When Sn3SiC4 in P-43m (-0.8% biaxial strain in the (001) plane) is calculated with DFT-LDA, the hole effective mass (harmonic mean over directions) is 0.497 m₀, the elastic strain energy is 1.525 meV atom⁻¹ and the average in-plane stress (tensile positive) is -2.208 GPa.
We ran DFT (PBEsol) on MgZnSe2 in P3m1 (+1.6% biaxial strain in the (0001) plane, other dimensions held) and found that its lowest zone-center optical phonon frequency (negative if imaginary) is 52.74 1/cm and its ε∞ (isotropic average) is 6.024.
We ran DFT (PBE) on KYMo2O6 in P-6m2 and found that its volume per atom is 13.5 Å³/atom.
When Ga3Pd7 in C2/m (-3% biaxial strain in the (001) plane) is calculated with r2SCAN meta-GGA, the lattice parameter a is 13.21 angstrom, the b-axis lattice constant is 3.946 angstrom, the lattice parameter c is 5.677 angstrom, the mass density is 11.02 g/cm^3, the mean nearest-neighbour distance is 2.492 angstrom and the min. Ga–1NN distance is 2.468 angstrom. Measurements on Ga3Pd7 (C2/m) find a = 13.595, b = 4.055, c = 5.443 Å (powder XRD, on the paper's own axes).
When ZrTi2CaO6 in Fm-3m is calculated with DFT (PBEsol), the volume per atom is 11.2 Å³/atom.
We ran PET-OMat-S (machine-learned potential) on nickel monoselenide in P42/mmc and found that its elastic stiffness coefficient c44 is 8.10 GPa and its Poisson's ratio (Voigt–Reuss–Hill average) is 0.404.
When Mn4Al13P4 in F-43m is calculated with DFT (PBE), the volume per atom is 14.7 Å³/atom.
When hcp zirconium (+1% biaxial strain in the (10-10) plane) is calculated with DFT (PBEsol), the computed electronic band gap is 0.00 eV. In the lab, unstrained Zr (P63/mmc) shows a band gap of 0 eV (a metal, no gap).
We ran r2SCAN+D3(BJ) on PtTaS4 in P2/m (at 1 GPa) and found that its volume per atom is 19.3 Å³/atom.
When Li2MnV3O8 in R3m (-0.5% uniaxial strain along [0001]) is calculated with revTPSS, the magnetization M is 0.57 μ_B/atom.
When NiWZr in Imma (spins alternating (001) planes) is calculated with r2SCAN meta-GGA, the magnetization M is 0.00 μ_B/atom.
When WNbSi4 in C2/m (+1.5% uniaxial strain along [010]) is calculated with DFT (PBE), the computed electronic band gap is 0.00 eV.
We ran r2SCAN+rVV10 on Ti3NbO8 in P2/m and found that its computed electronic band gap is 0.00 eV.
When magnesium germanium nitride in P3m1 (+3% uniaxial strain along [0001]) is calculated with r2SCAN meta-GGA, the lattice parameter a is 3.193 angstrom, the lattice parameter c is 5.514 angstrom, the mass density is 4.261 g/cm^3, the mean nearest-neighbour distance is 1.881 angstrom, the min. Mg–1NN distance is 1.993 angstrom and the distance from Mg to its farthest first-shell neighbor is 2.221 angstrom. In the lab, unstrained MgGeN2 (Pna21) shows a density of 4.41 g/cm³ (X-ray density, X-ray powder diffraction).
When Ni3Au in Pmmm is calculated with DFT-LDA, the volume per atom is 11.8 Å³/atom.
When cubic strontium titanium oxide (+1.5% uniaxial strain along [001], other dimensions held) is calculated with r2SCAN meta-GGA, the computed electronic band gap is 2.27 eV. Experiment gives unstrained SrTiO3 (cubic perovskite, Pm-3m) a band gap of 3.3 eV (indirect, approximate).